Simulation summary

Q: What does MACE-MPA-0 (machine-learned potential) give for lithium indium oxide (R-3m)?
A: The bulk modulus B0 is 94 GPa.

Q: What does DFT (LDA) give for YZn (R-3m)?
A: The bulk modulus B0 is 52 GPa.
As measured, YZn (Pm-3m) has a bulk modulus of 64.2 GPa (single crystal, from single-crystal elastic constants).

Q: What does PET-OMAD-S (machine-learned potential) give for Cd3SeTe2 (P3m1)?
A: The bulk modulus B0 is 43 GPa.

Task: estimate the MACE-MPA-0 (machine-learned potential) result for SrCaHf2O6 (P4/mmm).
Answer: bulk modulus B0 167 GPa

Task: estimate the SevenNet-l3i5 (machine-learned potential) result for BrCl2CsPb perovskite (P4/mmm).
Answer: bulk modulus B0 19 GPa

Q: What does DFT-PBE give for L12 Ag3Mg?
A: The bulk modulus B0 is 78 GPa.

Q: What does DFT-PBEsol give for AsGa2P (P3m1)?
A: The bulk modulus B0 is 77 GPa.

Q: What does PET-OMat-S (machine-learned potential) give for Co3Mn5N2 (Pmm2)?
A: The bulk modulus B0 is 140 GPa.